| formula | space group | system | theory | volume [Å³ per atom] | experimental value |
|---|---|---|---|---|---|
| pirquitasite (silver zinc tin sulfide) | I$\bar{4}$ | at 4 GPa | r2SCAN | 22 | - |
| Heusler Co$_{2}$ScSn | - | - | r2SCAN | 15 | volume 14.81 Å³/atom (diffraction) |
| Sc4InN5 | I4/m | - | HSE06 | 12 | - |
| lithium aluminum gallium oxide (Li$_{3}$AlGa$_{2}$O$_{6}$) | C2/m | - | CAM-B3LYP | 8 | - |
| zirconium manganese oxide (Zr$_{3}$MnO) | Pm$\bar{3}$m | under uniaxial strain of -3% in the [110] direction | CHGNet 0.3.0 (machine-learned potential) | 18 | - |
| indium gallium nitride (InGa$_{2}$N$_{3}$) | P3m1 | -1.2% biaxial strain parallel to (0001) | GFN1-xTB (tight binding) | 14 | - |
| Ca$_{2}$MgNP | P4/mmm | - | HSE06 | 19 | - |
| Ga4NAs2Sb | I-42m | - | HSE06 | 20 | - |
| HfNiAs | P63/mmc | - | PBEsol | 15 | - |
| LaNRu$_{2}$Si$_{2}$ | I4/mmm | under uniaxial strain of -1.5% in the [110] direction | HSE06 | 16 | - |
| barium aluminum niobate (Ba$_{2}$AlNbO$_{6}$) | Fm$\bar{3}$m | - | OFR2 | 13 | - |
| calcium magnesium thallium chloride (CaMgTl$_{2}$Cl$_{6}$) | R$\bar{3}$ | - | GAM | 28 | - |
| TiTa2Ru | F-43m | at 9 GPa | HSE06 | 15 | - |
| magnesium copper gallium selenide (Mg$_{2}$CuGaSe$_{4}$) | I$\bar{4}$2m | under uniaxial strain of +1.6% in the [110] direction | PBEsol | 24 | - |
| rutile SnO2 | P42/mnm | +1.5% biaxial strain in the (100) plane | r2SCAN | 12 | unstrained SnO2 (P42/mnm): volume 11.92 Å³/atom (diffraction) |
| cadmium mercury telluride (Cd$_{3}$HgTe$_{4}$) | P$\bar{4}$m2 | - | PBEsol | 34 | - |